Calculated properties

DFT-r2SCAN predicts that ellisite (Tl3AsS3) [R3m, #160] has a volume of 28 Å³ per atom. Experimentally, Tl3AsS3 (R3m) has a volume of 26.41 Å³/atom (diffraction). rev-vdW-DF2 predicts that NaZn2As2 [I4/mmm, #139] has a volume of 21 Å³ per atom. DFT-r2SCAN gives URe2B2C [Immm, #71] a volume of 13 Å³ per atom. DFT-r2SCAN predicts that BaScO2(OH) [Pmc21, #26] has a volume of 13 Å³ per atom. rev-vdW-DF2 predicts that In2SbP [R3m, #160] has a volume of 31 Å³ per atom. r2SCAN+rVV10 predicts that Na2BeI4 [Fddd] has a volume of 36 Å³ per atom. DFT-r2SCAN gives potassium difluoroiodate [Pca21, #29] a volume of 17 Å³ per atom. Measurements on it find a volume of 17.53 Å³/atom (diffraction). DFT-r2SCAN predicts that La2ZnNiO6 [R-3] has a volume of 12 Å³ per atom. DFT-r2SCAN predicts that LiTmSn2 [Cmcm, #63] has a volume of 23 Å³ per atom. r2SCAN+rVV10 predicts that KSbBr4 [Pnna, #52] has a volume of 34 Å³ per atom. r2SCAN+rVV10 gives HfTaC2 [P4/nmm, #129] a volume of 12 Å³ per atom. DFT-PBE gives Y3CH2Cl2 [P3m1, #156] a volume of 19 Å³ per atom.